Computed values

1. tetragonal NdGa₂Sb [P4/mmm]: DFT (PBEsol) atomic volume 22 Å3/atom
2. orthorhombic Ir₂SnGe [Pbcm], 2 + 2 superlattice: r2SCAN meta-GGA atomic volume 18 Å3/atom
3. hexagonal Mo₂Cu₃Ni₃ [P-6m2]: DFT (PBEsol) atomic volume 12 Å3/atom
4. CdTiAlGa [Pmmm], 1 + 1 superlattice: MACE-MPA-0 (machine-learned potential) atomic volume 17 Å3/atom
5. wurtzite MgS: r2SCAN+rVV10 atomic volume 23 Å3/atom; vs experimental value: MgS (Fm-3m): volume 17.61 Å³/atom (diffraction)
6. monoclinic OsRuN₄ [P2/m], 1 + 1 superlattice: HSE06 hybrid DFT atomic volume 9 Å3/atom
7. AgPtCu2 [P2/c], 4 + 4 superlattice: DFT (PBEsol) atomic volume 14 Å3/atom
8. Co4Si [I4/m]: DFT (PBEsol) atomic volume 10 Å3/atom
9. tetragonal RhAl₂Cu₂ [P4/m], 1 + 1 superlattice: BEEF-vdW atomic volume 13 Å3/atom
10. C54 TiSi₂ [Fddd]: PET-OMat-S (machine-learned potential) atomic volume 14 Å3/atom; vs experimental value: volume 14.14 Å³/atom (diffraction)
11. tetragonal Os₄Ga [I4/m]: DFT (PBEsol) atomic volume 14 Å3/atom
12. PtSn4-type IrSn₄: DFT (PBEsol) atomic volume 23 Å3/atom; vs experimental value: IrSn4 (I41/acd): volume 22.66 Å³/atom (diffraction)